## hafnium disulfide (P-3m1), on the lattice of PtS2
DFT (LDA) results
remark: without LO-TO splitting
top zone-centre optical mode: 437 cm^-1
expt.: unstrained HfS2 (1T, P-3m1): highest zone-centre phonon = 337.4 cm⁻¹ (single crystal, 300 K, Raman scattering)

## Ga₂PN (P-4m2), at 2 GPa
MACE-MPA-0 (machine-learned potential) results
remark: without LO-TO splitting
top zone-centre optical mode: 358 cm^-1

## PbSi₃C₄ (P3m1), +0.75% uniaxial strain along [11-20]
DFT-PBE results
remark: without LO-TO splitting
top zone-centre optical mode: 875 cm^-1

## MgCdZn₂S₄ (P3m1), +3% uniaxial strain along [0001]
DFT-PBEsol results
remark: without LO-TO splitting
top zone-centre optical mode: 370 cm^-1